{"compound": "zinc blende cadmium selenide", "space_group": "No. 216", "method": "HSE06@PBE", "calculated band gap [eV]": 1.40, "experiment": "band gap = 1.7 eV (sphalerite, 300 K, direct)"}
{"compound": "Al2GaP2As", "space_group": "No. 44", "system": "(010)-oriented surface, 7.9 Å thick", "method": "PBE0@PBE", "remark": "doubtful: the step to a band edge, which was taken from another method's bands, may not hold here", "calculated band gap [eV]": 2.59}
{"compound": "NaNO2", "space_group": "Imm2", "system": "(010) surface, 13.5 Å film", "method": "MS2", "calculated band gap [eV]": 2.39, "experiment": "bulk NaNO2 (Imm2): optical gap = 3.22 eV (77 K, optical absorption onset)"}
{"compound": "1T-TiTe2", "space_group": "P-3m1", "system": "sheet, 1 layer", "method": "PBEsol+D3(BJ)-ATM", "calculated band gap [eV]": 0.00, "experiment": "bulk TiTe2 (P-3m1): band gap = 0 eV (metallic, no gap)"}
{"compound": "ordered Sn0.5Ge0.5Se0.5Te0.5", "space_group": "No. 99", "system": "(110)-oriented surface, 11.8 Å thick", "method": "HSE06@PBE", "calculated band gap [eV]": 0.84}
{"compound": "InB3P2Sb2", "space_group": "R3m", "system": "(11-20) surface, 3.7 Å film", "method": "DFT-PBE", "calculated band gap [eV]": 0.95}
{"compound": "HfZrO4", "space_group": "I41/a", "system": "(110) surface, 7.1 Å film", "method": "DFT-PBE", "calculated band gap [eV]": 3.53}
{"compound": "ordered Al0.5Ga1.5O3", "space_group": "No. 146", "method": "mBJ", "calculated band gap [eV]": 4.98, "experiment": "Al0.5Ga1.5O3 (alloy, monoclinic beta, C2/m): band gap = 5.15 eV (film, XPS energy loss onset)"}
{"compound": "Pd (palladium)", "system": "(001) thin film, thickness ≈ 14 Å, Pt substituted for the outermost Pd", "method": "revPBE", "calculated band gap [eV]": 0.00}
{"compound": "Mg4AsBrCl4", "space_group": "No. 38", "method": "DFT-HSE06", "calculated band gap [eV]": 3.41}
{"compound": "MgTaNbO6", "space_group": "No. 113", "system": "(101)-oriented surface, 8.4 Å thick", "method": "DFT-HSE06", "calculated band gap [eV]": 4.24}
{"compound": "Al2O3 (aluminium oxide)", "space_group": "No. 58", "system": "(010)-oriented surface, 9.7 Å thick", "method": "DFT-r2SCAN", "calculated band gap [eV]": 3.75, "experiment": "bulk Al2O3 (phase not stated): band gap = 8.7 eV (approximate value)"}
{"compound": "4H-silicon carbide", "space_group": "No. 186", "system": "(10-10)-oriented surface, hydrogen-terminated film, 5.4 Å thick", "method": "HSE06@PBE", "calculated band gap [eV]": 4.20, "experiment": "bulk SiC (4H, P63mc): band gap = 3.27 eV"}
{"compound": "B3AlP2As2", "space_group": "No. 8", "system": "(010)-oriented surface, 6.8 Å thick", "method": "DFT (LDA)", "calculated band gap [eV]": 0.39}
{"compound": "Ni3In2Sb2", "space_group": "No. 12", "system": "(001)-oriented surface, 14.9 Å thick", "method": "DFT-PBEsol", "calculated band gap [eV]": 0.00}
{"compound": "RuAl2N3", "space_group": "Pmmn", "method": "DFT-PBE", "calculated band gap [eV]": 0.00}
{"compound": "Zn2Cd2SSeTe2", "space_group": "Pmm2", "method": "DFT-PBE", "calculated band gap [eV]": 0.46}
{"compound": "Cu3TaSe2S2", "space_group": "No. 35", "method": "DFT-PBEsol", "calculated band gap [eV]": 1.64}
{"compound": "ordered AlP0.75As0.25", "space_group": "No. 24", "method": "DFT-PBE", "calculated band gap [eV]": 1.54}
{"compound": "VPtSi", "space_group": "No. 216", "system": "(110)-oriented surface, 4.1 Å thick", "method": "RPBE", "calculated band gap [eV]": 0.00}
{"compound": "Ga3AlAs4", "space_group": "Pm", "method": "HSE06@PBE", "calculated band gap [eV]": 1.53, "experiment": "Ga0.75Al0.25As (alloy, F-43m): band gap = 1.81 eV (film, 300 K, direct, reflectivity)"}
{"compound": "wurtzite magnesium sulphide", "space_group": "No. 186", "method": "WC", "calculated band gap [eV]": 3.20}
{"compound": "PbCdBr4", "space_group": "P2/m", "method": "DFT (LDA)", "calculated band gap [eV]": 2.45}
{"compound": "Li8Au4Ga2AsP", "space_group": "Pm", "method": "DFT-PBE", "calculated band gap [eV]": 0.00}